First-principles data

HSE06@PBE gives a two-dimensional crystal of indium monotelluride (space group P6_3/mmc) (2 layers) a calculated energy gap of 1.44 eV. When InTe (P63/mmc) is measured, the band gap is 2.1 eV (film, 1 layer, scanning tunnelling spectroscopy).

SCAN predicts that InAlGa2O6 (space group R3) has a calculated energy gap of 3.00 eV.